Ag2Ga2SSe3 in C2, +1.6% (001) biaxial strain
functional: DD-r²SCANH
calculated direct band gap: 1.732 eV

Al3P2As in Imm2
functional: DD-r²SCANH
calculated direct band gap: 2.500 eV

WMnFeAl in F-43m, +2% (001) biaxial strain, out-of-plane dimension fixed
functional: HSE06 hybrid DFT
remark: doubtful
calculated direct band gap: 0.533 eV

Cs2RbTlPd2S4 in Cm
functional: TASK
calculated direct band gap: 1.854 eV

CaPb2Br6 in R-3m
functional: optB88-vdW
calculated direct band gap: 2.534 eV

K2CuIrH6 in P-3m1, +0.5% (0001) biaxial strain
functional: vdW-DF-cx
calculated direct band gap: 1.940 eV

In2Al2PAs3 in P3m1, +2.4% biaxial strain in the (10-10) plane
functional: TASK
calculated direct band gap: 1.520 eV

In2Ga2AsP3 in P3m1, on the lattice of In2Al2AsP3
functional: HSE06 hybrid DFT
calculated direct band gap: 0.853 eV

CdHfN2 in R-3m, -0.8% (0001) biaxial strain
functional: SCAN+rVV10
calculated direct band gap: 2.504 eV

K2ThBr6 in P-31m
functional: HSEsol
calculated direct band gap: 5.569 eV

LiAg2SbS4 in I-4, -0.5% [110] uniaxial strain
functional: DD-r²SCANH
calculated direct band gap: 2.306 eV

In2TeS in Pmn21
functional: HSE06 hybrid DFT
calculated direct band gap: 1.948 eV

LaWN3 in P21/m
functional: HSE06 hybrid DFT
calculated direct band gap: 2.775 eV
experiment: LaWN3 (R3c): smallest direct gap = 2.2 eV (powder)

LiScAuGa in F-43m
functional: HSE06 hybrid DFT
calculated direct band gap: 1.478 eV

NaCl2 in I4/mmm
functional: RS-DDH+SOC
calculated direct band gap: 5.996 eV

ScZnRhO4 in Imma, +1.5% (100) biaxial strain
functional: HSE06 hybrid DFT
calculated direct band gap: 2.569 eV

SnSi5 in I-4m2, cell parameters taken from GeSi5
functional: HSE06 hybrid DFT
calculated direct band gap: 0.648 eV

CdHgZn2Se4 in P-42m
functional: GW (G0W0@PBEsol)
calculated direct band gap: 0.969 eV

Rb2CsNbO4 in I-42m
functional: sX-LDA
calculated direct band gap: 4.668 eV

Sc2In2Ga3N7 in R3m
functional: HSE06 hybrid DFT
calculated direct band gap: 2.179 eV

W3MoSe2Te6 in P3m1, +2.4% uniaxial strain along [1-100]
functional: r²SCANh
calculated direct band gap: 0.517 eV

Zn2GeO4 in Cmmm
functional: DFT (PBEsol)
calculated direct band gap: 1.188 eV
experiment: Zn2GeO4 (willemite, R-3): band gap = 4.6 eV

BaSrW2O8 in I-4m2
functional: HSE06 hybrid DFT
calculated direct band gap: 6.221 eV

SrCoO6Br in P312, +1% strain along [0001], no Poisson relaxation
functional: GLLB-SC
calculated direct band gap: 2.268 eV